## trigonal WMoS2Se2 (space group P3m1, trigonal), +4.5% (0001) biaxial strain
rev-vdW-DF2 results
E(ε) − E(0): 56.73 meV per atom
average in-plane normal stress (+ tensile, − compressive): 9.733 GPa

## WPtS2Se2 (space group P-3m1)
PBE results
remark: doubtful
electronic density of states near the Fermi level (within about 0.2 eV): 0.194 states/eV per atom

## cubic FeIrMn2 (space group Fm-3m, cubic), uniaxial strain ε = -0.5% along [001]
MS2 results
net magnetization: 1.76 μB per atom

## tetragonal ordered CsCl0.5Br0.5 (space group P4/mmm, tetragonal), -1.5% (001) biaxial strain
PBEsol results
strain perpendicular to the (001) plane: 0.811 %

## rhombohedral Mn3SnAs (space group R-3m, rhombohedral)
r2SCAN results
remark: not the ground state
net magnetization: 0.00 μB per atom

## cubic RbZnF3 (space group Pm-3m, cubic)
LDA results
ρ_calc: 5.254 g/cm3
mean nearest-neighbour (NN) spacing: 2.185 angstrom
lattice parameter a: 4.035 angstrom
average of the 6 shortest interatomic distances from the Zn site: 2.017 angstrom
experimental value: a = 4.11 Å (cubic perovskite, low-temperature phase)

## Cs2CO3 (space group P63/mcm), on the lattice of Tl2CO3
PBEsol results
directionally averaged hole effective mass (harmonic mean): 1.184 m0

## monoclinic Ga4Al4P7Sb (space group Pm, monoclinic)
PBEsol results
ρ_calc: 3.546 g/cm3
mean nearest-neighbour (NN) spacing: 2.373 angstrom
lattice parameter a: 6.785 angstrom
cell length b: 3.918 angstrom
cell parameter along the c axis: 12.98 angstrom
angle β between the conventional lattice vectors a and c: 100.1 °

## wurtzite AlSb (space group P63mc, hexagonal)
BLYP results
atomic volume: 31.7 Å³ per atom
experimental value: AlSb (F-43m): volume 28.86 Å³/atom (diffraction)

## baddeleyite-type HfO2
PET-OMat-S (machine-learned potential) results
atomic volume: 11.7 Å³ per atom
experimental value: volume 11.53 Å³/atom (diffraction)

## monoclinic ScTi4TaGa8 (space group C2/m, monoclinic)
PET-MAD-S 1.6 (machine-learned potential) results
remark: without LO-TO splitting
ω_max(Γ): 330 1/cm

## Ru3WO8 (space group R-3), +2.4% biaxial strain in the (0001) plane
PBEsol results
atomic volume: 9.8 Å³ per atom